First-principles data

crystal & space group & system & theory & result & measured \\
\hline
Pd$_4$InBi & P-6m2, #187 & at p = 8 GPa & rSCAN & cell volume per atom 16.7 Å³/atom & - \\
Li2HfTeO6 & R3 & - & r²SCAN & calculated band gap 3.97 eV & band gap = 3.98 eV (powder) \\
SnCSi2O8 & C2 & - & GGA-PBE & cell volume per atom 12.7 Å³/atom & - \\
Mo$_2$NiB & I-4, #82 & - & GGA-PBE & formation enthalpy -0.21 eV/atom & - \\